DFT results

1. chalcopyrite magnesium silicon phosphide: r2SCAN+D3(BJ) calculated largest eigenvalue gap in the neighborhood of the Fermi level 1.566 eV, calculated HOMO-LUMO gap 1.566 eV [experimental value: band gap = 2.34 eV (chalcopyrite, UV-vis-NIR transmittance)]
2. Zr₄Zn₂ON (space group Amm2, orthorhombic): DFT (r2SCAN) calculated band gap E_g 0.00 eV
3. BaZn₅ (space group Cmcm, orthorhombic), Ca atom occupying a Ba lattice site, 1 in 4: DFT (PBEsol) average DOS within approximately ±0.4 eV of the Fermi level 0.384 states/eV per atom
4. InAl₃B₂P₆ (space group P3m1, trigonal), neutral missing P atom (site 6 of 6), 36-atom cell: DFT (r2SCAN) cell spin magnetic moment 1 Bohr magnetons, highest spin moment of any atom 0.140 Bohr magnetons
5. TiHf₂NbO₈ (space group Cmmm, orthorhombic), neutral missing O atom (next to 2 Hf and 1 Ti), 24-atom cell, from the pure elements: DFT (PBEsol) defect formation energy 6.68 eV
6. TaRhCu₄ (space group F-43m, cubic): rev-vdW-DF2 cell volume per atom 12.7 Å3/atom
7. Hf₂AlB₆, thin (10-10)-oriented layer, about 9 Å thick ({11-20} on the underlying hexagonal axes), with Nb for the outermost Hf: DFT (PBEsol) average DOS within approximately ±0.2 eV of the Fermi level 0.324 states/eV per atom
8. Pd₅Au₄Ag₂ (space group P-1, triclinic), Li atom occupying an Ag lattice site, 1 in 6: DFT (LDA) (remark: doubtful: it includes the strain energy of another functional's geometry) substitution energy E_sub -1.09 eV
9. MgTiZn (space group P4/nmm), (001) surface, 10.3 Å film: r2SCAN+D3(BJ) average DOS within approximately ±0.2 eV of the Fermi level 0.447 states/eV per atom
10. Ta₄W (space group I4/m, tetragonal), (100) surface, 10.9 Å film: DFT (LDA) (remark: doubtful: it includes the strain energy of another functional's geometry) surface energy per unit area 3.37 J/m^2
11. Ga5Al7 (space group C2/m), neutral Ga vacancy (next to 10 Al and 2 Ga), 36-atom cell: DFT (LDA) average DOS within approximately ±0.4 eV of the Fermi level 0.399 states/eV per atom
12. LaPd₄Al₂ (space group I4/mmm, tetragonal): DFT (r2SCAN) average DOS within approximately ±0.4 eV of the Fermi level 0.411 states/eV per atom